{"compound": "cubic ScPtP", "space_group": "No. 216", "method": "GGA-PBEsol", "ΔH_f [eV per atom]": -1.14}
{"compound": "VBrCl", "space_group": "P3m1", "method": "rVV10", "remark": "not the ground state", "frequency of the lowest Γ-point optical mode (negative values denote imaginary frequencies) [cm-1]": 150.6}
{"compound": "trigonal ZrPtS3Te", "space_group": "No. 156", "method": "rVV10", "bulk elastic modulus [GPa]": 40}
{"compound": "monoclinic TiTa4Mo", "space_group": "No. 12", "system": "uniaxial strain ∥ [100]: +0.75%", "method": "GGA-PBEsol", "mean atomic volume [Å^3/atom]": 17.0}
{"compound": "orthorhombic Cu2CdHfSe2Te2", "space_group": "No. 42", "system": "(001) plane strained biaxially by -0.5%", "method": "SevenNet-0 (machine-learned potential)", "mean atomic volume [Å^3/atom]": 27.8}
{"compound": "famatinite Cu3SbS4", "system": "uniaxial strain ∥ [100]: +2%", "method": "AM05", "frequency of the lowest Γ-point optical mode (negative values denote imaginary frequencies) [cm-1]": 71.06}
{"compound": "BaAlIn2Ge", "space_group": "Imm2", "method": "GGA-PBEsol", "remark": "without LO-TO splitting", "ω_max(Γ) [cm-1]": 211}
{"compound": "tetragonal BaSe2S", "space_group": "No. 113", "system": "uniaxial strain ∥ [100]: -2%", "method": "rSCAN", "theoretical minimum direct band gap [eV]": 1.261}
{"compound": "CuAlSe2", "space_group": "P42/m", "experiment": "CuAlSe2 (I-42d): band gap 2.65 eV", "method": "GW (G0W0@r²SCAN)", "theoretical minimum direct band gap [eV]": 3.950}
{"compound": "As2SSe2", "space_group": "R-3m", "system": "+1.5% biaxial strain in the (0001) plane", "method": "DFT-LDA", "E_strained − E_unstrained [meV per atom]": 3.884, "average in-plane stress (tensile positive) [GPa]": 1.941}
{"compound": "hexagonal Nb2IrAl3", "space_group": "No. 194", "method": "GGA-PBEsol", "phonon-limited in-plane resistivity ρ_ab at 300 K [micro-ohm cm]": 56.15, "ρ_ph(300 K) along c [micro-ohm cm]": 27.67, "total EPC strength λ": 0.369, "electron mean free path at 300 K [nm]": 5.011}
{"compound": "rhombohedral ordered In0.2Ga0.8As0.4Sb0.6", "space_group": "No. 160", "system": "uniaxial strain ∥ [0001]: -0.75%", "method": "PET-OMat-S (machine-learned potential)", "frequency of the lowest Γ-point optical mode (negative values denote imaginary frequencies) [cm-1]": 31.12}
{"compound": "8H-zinc(II) sulfide", "system": "at 6 GPa", "experiment": "ZnS (F-43m) at ambient pressure: highest zone-centre phonon 277 cm⁻¹ (Raman scattering at room temperature)", "method": "GGA-PBEsol", "remark": "without LO-TO splitting", "ω_max(Γ) [cm-1]": 369}
{"compound": "monoclinic NaO2F2", "space_group": "No. 12", "method": "r²SCAN+rVV10", "ΔH_f [eV per atom]": -1.12}
{"compound": "α2-trititanium aluminide", "experiment": "formation enthalpy -96 kJ/mol", "method": "PET-MAD-S 1.6 (machine-learned potential)", "ΔH_f [eV per atom]": -0.32}
{"compound": "Cs2SrCl4", "space_group": "I4/mmm", "method": "PET-OMat-S (machine-learned potential)", "shear modulus (VRH average) [GPa]": 7.65, "E_VRH [GPa]": 19.83, "C11 [GPa]": 36.76, "C12 [GPa]": 4.70, "C13 [GPa]": 7.59, "C33 [GPa]": 32.05}